{"compound": "alpha-PbO", "space_group": "P4/nmm", "system": "-1% biaxial strain in the (001) plane", "method": "rev-vdW-DF2", "remark": "without LO-TO splitting", "highest optical phonon frequency at Γ [cm^-1]": 411}
{"compound": "ZrSSe", "system": "two-dimensional (2D) nanosheet", "method": "LDA", "remark": "without LO-TO splitting", "highest optical phonon frequency at Γ [cm^-1]": 328}
{"compound": "wurtzite Si0.5Ge0.5", "space_group": "P63mc, no. 186", "method": "PW91", "remark": "without LO-TO splitting", "highest optical phonon frequency at Γ [cm^-1]": 396, "experiment": "Si0.5Ge0.5 (diamond-type random alloy, Fd-3m): highest zone-centre phonon = 490 cm⁻¹ (film, 300 K, Raman scattering)"}
{"compound": "ordered Mg0.5Cd0.25Zn0.25O", "space_group": "P3m1, no. 156", "system": "P = 1.5 GPa", "method": "LDA", "remark": "without LO-TO splitting", "highest optical phonon frequency at Γ [cm^-1]": 652}
{"compound": "Cs2PbMgBr6", "space_group": "P4/mmm", "method": "PET-OMat-S (machine-learned potential)", "remark": "without LO-TO splitting", "highest optical phonon frequency at Γ [cm^-1]": 272}
{"compound": "ordered AlTe0.25Se0.5S0.25", "space_group": "P3m1, no. 156", "method": "PET-MAD-S 1.6+D3(BJ) (machine-learned potential)", "remark": "without LO-TO splitting", "highest optical phonon frequency at Γ [cm^-1]": 453}
{"compound": "MgSiAs2", "space_group": "R-3m, no. 166", "system": "+2% equibiaxial strain in (0001)", "method": "PBEsol", "remark": "without LO-TO splitting", "highest optical phonon frequency at Γ [cm^-1]": 272}
{"compound": "PbGeO4", "space_group": "I41md", "method": "MACE-MPA-0 (machine-learned potential)", "remark": "without LO-TO splitting", "highest optical phonon frequency at Γ [cm^-1]": 681}
{"compound": "CuInBr4", "space_group": "P2/m, no. 10", "method": "PET-OMAD-S+D3(BJ) (machine-learned potential)", "remark": "without LO-TO splitting", "highest optical phonon frequency at Γ [cm^-1]": 206}
{"compound": "I-AuBr", "system": "-1% equibiaxial strain in (110)", "method": "PBE+D3(BJ)", "remark": "without LO-TO splitting", "highest optical phonon frequency at Γ [cm^-1]": 237}
{"compound": "wurtzite BP", "method": "SCAN", "remark": "without LO-TO splitting", "highest optical phonon frequency at Γ [cm^-1]": 822, "experiment": "BP (zinc blende, F-43m): highest zone-centre phonon = 794 cm⁻¹ (300 K, Raman scattering)"}
{"compound": "Cd4Zn4STe7", "space_group": "Cm", "method": "MACE-MPA-0+D3(BJ) (machine-learned potential)", "remark": "without LO-TO splitting", "highest optical phonon frequency at Γ [cm^-1]": 264}
{"compound": "CsCl-type AuMg", "method": "rVV10", "remark": "without LO-TO splitting", "highest optical phonon frequency at Γ [cm^-1]": 185}
{"compound": "Sn2GeC7", "space_group": "Imm2, no. 44", "method": "PET-OMat-S (machine-learned potential)", "remark": "without LO-TO splitting", "highest optical phonon frequency at Γ [cm^-1]": 1084}
{"compound": "WSiGe", "space_group": "P3212", "system": "-0.75% uniaxial strain along [0001]", "method": "PBEsol", "remark": "without LO-TO splitting", "highest optical phonon frequency at Γ [cm^-1]": 368}
{"compound": "Co2NiPt", "space_group": "I4/mmm, no. 139", "method": "EAM (force field)", "remark": "without LO-TO splitting", "highest optical phonon frequency at Γ [cm^-1]": 280}
{"compound": "GaAlN2", "space_group": "P3m1", "system": "-1% biaxial strain in the (0001) plane", "method": "PBEsol", "remark": "without LO-TO splitting", "highest optical phonon frequency at Γ [cm^-1]": 708}
{"compound": "ordered InP0.5As0.5", "space_group": "R3m, no. 160", "method": "PBEsol", "remark": "without LO-TO splitting", "highest optical phonon frequency at Γ [cm^-1]": 319}
{"compound": "Na2AgI3", "space_group": "P-3m1, no. 164", "method": "PBEsol", "remark": "without LO-TO splitting", "highest optical phonon frequency at Γ [cm^-1]": 179}
{"compound": "CoAg", "space_group": "Cmmm, no. 65", "method": "EAM (force field)", "remark": "without LO-TO splitting", "highest optical phonon frequency at Γ [cm^-1]": 235}
{"compound": "Sb2AlAs3", "space_group": "P3m1, no. 156", "method": "PET-OMat-S (machine-learned potential)", "remark": "without LO-TO splitting", "highest optical phonon frequency at Γ [cm^-1]": 375}
{"compound": "CsCl-type ScRu", "system": "P = 8 GPa", "method": "PBE", "remark": "without LO-TO splitting", "highest optical phonon frequency at Γ [cm^-1]": 228}
{"compound": "Sn3S2Se", "space_group": "P-3m1, no. 164", "system": "same cell size and shape as Pb3S2Se", "method": "PBEsol", "remark": "without LO-TO splitting", "highest optical phonon frequency at Γ [cm^-1]": 205}
{"compound": "B1 AgCl", "system": "+2.4% equibiaxial strain in (111)", "method": "PBE", "remark": "without LO-TO splitting", "highest optical phonon frequency at Γ [cm^-1]": 92, "experiment": "unstrained AgCl (Fm-3m): highest zone-centre phonon = 119 cm⁻¹ (25 K, far-infrared reflection)"}
{"compound": "2H-CuAlO2", "space_group": "P63/mmc, no. 194", "method": "CHGNet 0.3.0 (machine-learned potential)", "remark": "without LO-TO splitting", "highest optical phonon frequency at Γ [cm^-1]": 702, "experiment": "CuAlO2 (rhombohedral delafossite, R-3m): highest zone-centre phonon = 767.2 cm⁻¹ (Raman spectroscopy)"}
{"compound": "ordered Ga0.5In0.5N", "space_group": "P-4m2, no. 115", "system": "P = 1.5 GPa", "method": "PBEsol", "remark": "without LO-TO splitting", "highest optical phonon frequency at Γ [cm^-1]": 621}
{"compound": "GeSi5", "space_group": "P31m, no. 157", "method": "GFN1-xTB (tight binding)", "remark": "without LO-TO splitting", "highest optical phonon frequency at Γ [cm^-1]": 444}
{"compound": "Ti2SiGe", "space_group": "Pmmm", "method": "PBEsol", "remark": "without LO-TO splitting", "highest optical phonon frequency at Γ [cm^-1]": 369}
{"compound": "ZnZrCSe", "space_group": "P3m1, no. 156", "method": "PBE", "remark": "without LO-TO splitting", "highest optical phonon frequency at Γ [cm^-1]": 721}
{"compound": "VN", "space_group": "P-6m2, no. 187", "system": "same cell size and shape as NbN", "method": "r²SCAN", "remark": "without LO-TO splitting", "highest optical phonon frequency at Γ [cm^-1]": 373}
{"compound": "B2 TaMo", "method": "PET-OMat-S (machine-learned potential)", "remark": "without LO-TO splitting", "highest optical phonon frequency at Γ [cm^-1]": 221}
{"compound": "Ag4BN2Cl", "space_group": "P4/mmm, no. 123", "method": "PBEsol", "remark": "without LO-TO splitting", "highest optical phonon frequency at Γ [cm^-1]": 1453}